First-principles data

Nb4Pt5Ge5 (space group C2), neutral Pt vacancy (8-fold site), 28-atom cell, from the pure elements / hybrid DFT (HSE06) / defect formation energy 3.71 eV
InMg3 (space group P63/mmc), neutral Mg vacancy defect (Vac_Mg), 24-atom cell, In-rich / DFT (r2SCAN) / defect formation energy 0.41 eV
Fe3B4 (010) (space group Immm), 4.4 Å film / hybrid DFT (HSE06) (remark: doubtful) / work function Φ 5.07 eV
MgAg2In (space group Fm-3m), (110) surface, 7.0 Å film / PET-OMat-S (machine-learned potential) / specific surface energy 0.61 J m-2
BaMg2SbBi (space group P3m1), Te substitutional on Sb (Te_Sb), 1 in 9 / DFT (r2SCAN) / unit-cell edge length a 4.841 Å / lattice parameter c 8.231 Å / mean dopant-site bond length (CN = 4) 3.019 Å / relative change in volume per atom -0.038 %
Au5Ag6Sn (space group Immm) / DFT (PBEsol) / cell volume per atom 17.2 A^3/atom
AuRh2La5 (space group Fmmm), Pd substitutional on Rh (Pd_Rh), 1 in 8 / hybrid DFT (HSE06) / near-Fermi-level density of states (DOS, window half-width ≈ 0.4 eV) 0.888 states/eV per atom
Mo8WNb2 (001) (space group C2/m), 20.4 Å film / r²SCAN+rVV10 / work function Φ 3.79 eV
CuAg (space group P4/nmm) / optPBE-vdW (remark: doubtful: it includes the strain energy of another functional's geometry) / enthalpy of formation 0.05 eV per atom
roterbärite (BiPdCuSe3) / PET-OMat-S+D3(BJ) (machine-learned potential) (remark: doubtful: it relaxed to a cell whose proportions differ from the given one's by over 8%) / cell volume per atom 22.0 A^3/atom [experiment: volume 22.66 Å³/atom (diffraction)]
VNiGe (space group P21/m), (010) surface, 6.1 Å film / DFT (r2SCAN) / specific surface energy 2.13 J m-2
Mo2SSeTe2 (space group C2/m), two-dimensional crystal, 1 layer / mBEEF (remark: doubtful: it includes the strain energy of another functional's geometry) / enthalpy of formation -0.48 eV per atom
Hg2SeS (space group Cm) / DFT-LDA (remark: doubtful: it includes the strain energy of another functional's geometry) / mixing energy relative to HgSe and HgS in the P63mc structure 5.255 meV atom⁻¹
MoTi2Zr2C4 (space group Cm) / DFT (r2SCAN) / near-Fermi-level density of states (DOS, window half-width ≈ 0.4 eV) 0.428 states/eV per atom / mixing energy relative to Ti4MoC4 and Zr4MoC4 in the I4/m structure 56.02 meV atom⁻¹
MoSc2Si2 (space group P4/mbm) / DFT (PBEsol) / cell volume per atom 16.7 A^3/atom
Nb4TaSi3 (space group C2/c), neutral Ta antisite on the Nb site (Ta_Nb), 32-atom cell, from the pure elements / vdW-DF-cx (remark: doubtful: it includes the strain energy of another functional's geometry) / defect formation energy 0.13 eV
cubic Sc2O3 (space group Ia-3), Ta substituting for Sc (site 1 of 2), 1 in 16 / TM / computed widest band gap in the vicinity of the Fermi level 3.603 eV / computed gap between the highest occupied and lowest unoccupied levels 0.000 eV [experiment: undoped Sc2O3 (Ia-3): band gap 6.0 eV (approximate)]
MgZrAuAg (space group F-43m), neutral Ag-on-Mg antisite, 32-atom cell / DFT (PBEsol) / near-Fermi-level density of states (DOS, window half-width ≈ 0.4 eV) 0.504 states/eV per atom
NbLuSi (space group P4/nmm) / PET-MAD-S 1.6 (machine-learned potential) / cell volume per atom 19.5 A^3/atom
HfZr3Se6Te2 (space group P3m1), neutral Se vacancy (site 2 of 6), 36-atom cell, from the pure elements / HSE06+D3(BJ) (remark: doubtful: it includes the strain energy of another functional's geometry) / defect formation energy 4.59 eV
Pt8Ir (space group I4/mmm) / optPBE-vdW (remark: doubtful: it includes the strain energy of another functional's geometry) / enthalpy of formation 0.05 eV per atom
Cd4Mg2S2TeSe3 (space group C2) / DFT-LDA / mixing energy relative to MgCd2SSe2 and MgCd2STe2 in the Immm structure 7.372 meV atom⁻¹
GaRh3Sc2 (space group P-3m1) / hybrid DFT (HSE06) / near-Fermi-level density of states (DOS, window half-width ≈ 0.4 eV) 0.186 states/eV per atom
vysotskite (PdS) (space group P42/m), Mg substitutional on Pd (Mg_Pd) (site 2 of 3), 1 in 16 / hybrid DFT (HSE06) / computed widest band gap in the vicinity of the Fermi level 1.026 eV / computed gap between the highest occupied and lowest unoccupied levels 1.026 eV [experiment: PdS (P42/m): band gap 1.6 eV (approximate, n-type)]
GaIrZr4 (space group P4/mcc), neutral Zr vacancy defect (Vac_Zr), 24-atom cell, from the pure elements / OFR2 (remark: doubtful: it includes the strain energy of another functional's geometry) / defect formation energy 3.01 eV
SrCu2O3 (space group Cmmm), N substituting for O (3-fold site), 1 in 18 / AM05 (remark: doubtful: it includes the strain energy of another functional's geometry) / substitution energy E_sub 3.32 eV
Pd4Ag (space group Immm), (001) surface, 20.8 Å film / HISS (remark: doubtful: it includes the strain energy of another functional's geometry) / specific surface energy 1.63 J m-2
CuLi5O4 (100) (space group C2/m), 6.7 Å film / DFT (r2SCAN) / electron affinity 4.62 eV
Mo5WNb6 (space group Immm) / DFT (PBEsol) / near-Fermi-level density of states (DOS, window half-width ≈ 0.4 eV) 0.664 states/eV per atom
MoTa2 (space group P4/nmm), Mn substitutional on Mo (Mn_Mo), 1 in 8 / SevenNet-0 (machine-learned potential) / substitution energy E_sub 0.52 eV
W4NbTa (space group P-3m1), Pb substitutional on Ta (Pb_Ta), 1 in 6 / BEEF-vdW / near-Fermi-level density of states (DOS, window half-width ≈ 0.4 eV) 0.530 states/eV per atom
PtHf3S8 (space group C2/m), Bi substitutional on S (Bi_S) (site 3 of 4), 1 in 24 / rVV10 (remark: doubtful: the k-mesh, or the interpolation on it, may be too coarse) / total spin moment ms of the cell 0.333 Bohr magnetons / maximum local spin moment 0.083 Bohr magnetons